BaSrIrO4 (I4mm) was studied in MACE-MPA-0 (machine-learned potential), where its bulk modulus K equals 113 GPa. Within PBEsol, WC-type WN is found to have a bulk modulus K of 407 GPa. As measured, it has a bulk modulus of 383 GPa. Within PET-OMat-S (machine-learned potential), Al4RhPt3 (R3) is found to have a bulk modulus K of 183 GPa. Within MACE-MPA-0 (machine-learned potential), PdCo3GeSi3 (R3) is found to have a bulk modulus K of 198 GPa. Within PBEsol, wurtzite BP (P6_3mc) is found to have a bulk modulus K of 170 GPa. Measurements on BP (diamond-like, F-43m) find a bulk modulus of 174 GPa. Within PET-OMat-S (machine-learned potential), rock-salt TbN is found to have a bulk modulus K of 159 GPa. Experiment gives it a bulk modulus of 176 GPa (high-pressure X-ray powder diffraction to 43 GPa). Sn2LaKO6 (P4/mmm) was studied in PBEsol, where its bulk modulus K equals 157 GPa. Within PET-OMat-S+D3(BJ) (machine-learned potential), Ba4As2O (I4/mmm) (cell parameters taken from Ba4Sb2O) is found to have a bulk modulus K of 27 GPa. Al2BiLaO6 (P4/mmm) was studied in MACE-MPA-0 (machine-learned potential), where its bulk modulus K equals 197 GPa. TaHf6C4N3 (R3m) was studied in PET-OMat-S (machine-learned potential), where its bulk modulus K equals 250 GPa. CuCd2ZnO4 (P3m1) was studied in PET-OMat-S (machine-learned potential), where its bulk modulus K equals 100 GPa. Within Stillinger-Weber (force field), wurtzite ZnSe (P63mc) is found to have a bulk modulus K of 63 GPa. When ZnSe (zincblende, F-43m) is measured, the bulk modulus is 62 GPa (ultrasonic). Within PET-OMat-S (machine-learned potential), PdAs2 (C2/c) is found to have a bulk modulus K of 75 GPa. ordered Sn0.375Si0.625 (P3m1) was studied in GFN1-xTB (tight binding), where its bulk modulus K equals 66 GPa. r-BN (R3m) was studied in rev-vdW-DF2, where its bulk modulus K equals 140 GPa. As measured, it has a bulk modulus of 33.4 GPa (rhombohedral, energy-dispersive XRD). VTiO4 (P2_1/m) was studied in MACE-MPA-0 (machine-learned potential), where its bulk modulus K equals 107 GPa. cubic GeTe (Fm-3m) was studied in SevenNet-0 (machine-learned potential), where its bulk modulus K equals 59 GPa. Experimentally, GeTe (R3m) has a bulk modulus of 49.9 GPa. ordered Ge0.875Si0.125 (Pmn2_1) was studied in PBEsol, where its bulk modulus K equals 71 GPa. wurtzite AlP (P6_3mc) was studied in SevenNet-l3i5 (machine-learned potential), where its bulk modulus K equals 85 GPa. In the lab, AlP (F-43m) shows a bulk modulus of 95 GPa. OsMoSe2Te2 (P2/m) was studied in MACE-MPA-0 (machine-learned potential), where its bulk modulus K equals 92 GPa. Within PET-OMAD-S (machine-learned potential), Cd2HgSe3 (P3m1) is found to have a bulk modulus K of 51 GPa. Within PET-OMat-S (machine-learned potential), Mo2K3O7I (P6_3/mmc) is found to have a bulk modulus K of 22 GPa. Al2NAs (P-4m2) was studied in PET-OMAD-S (machine-learned potential), where its bulk modulus K equals 114 GPa. Within PBE+D3(BJ), HfTe2 (P-3m1) is found to have a bulk modulus K of 33 GPa.